{"compound": "MnSc₂TeO₈", "space_group": "Cmmm", "system": "collinear AFM, moments changing sign from one (010) plane to the next", "method": "DFT (r2SCAN)", "strong optical absorption onset E_onset at 10 μm⁻¹ [eV]": 2.989, "optical reflectance for 589 nm light [%]": 19.61, "real part of the complex refractive index at 589 nm": 2.581, "k at 589 nm": 0.139, "real part of the complex refractive index at 193 nm": 2.167, "k at 193 nm": 1.148}
{"compound": "indium metal (In)", "space_group": "I4/mmm", "system": "uniaxially strained by +1% along [001]", "lab value": "unstrained In (I4/mmm): volume 25.49 Å³/atom (diffraction)", "method": "PBEsol+D3", "volume per atom [Å³/atom]": 24.7}
{"compound": "Pt₇Nb₆", "space_group": "R3̄m", "method": "vdW-DF2", "calculated energy gap [eV]": 0.00}
{"compound": "corundum-type Mg4Ta2O9", "space_group": "P-3c1", "system": "+2% biaxial strain in the (11-20) plane, other dimensions held", "method": "DFT (PBEsol)", "electron effective mass m* [m_0]": 1.19}
{"compound": "Ga₂In₂BAs₅", "space_group": "Cm", "system": "uniaxially strained by +1% along [100]", "method": "MACE-MPA-0 (machine-learned potential)", "strain energy [meV/atom]": 0.665, "longitudinal stress in uniaxial tension (+) or compression (−) [GPa]": 0.891}
{"compound": "TiGeO₄", "space_group": "I4̄", "system": "with the lattice vectors of SiGeO₄", "method": "DFT (PBEsol)", "strong optical absorption onset E_onset at 10 μm⁻¹ [eV]": 4.758, "k at 589 nm": 0.000, "real part of the complex refractive index at 193 nm": 2.599, "k at 193 nm": 1.099}
{"compound": "SnTlCsF₆", "space_group": "P312", "method": "PBEsol+D3(BJ)", "remark": "doubtful: it relaxed to a cell whose proportions differ from the given one's by over 8%", "formation energy [eV per atom]": -2.63}
{"compound": "MoZrHfTe₆", "space_group": "P3m1", "method": "TPSS", "electronic DOS in a window of about ±0.2 eV centered on the Fermi energy [states/eV per atom]": 0.422}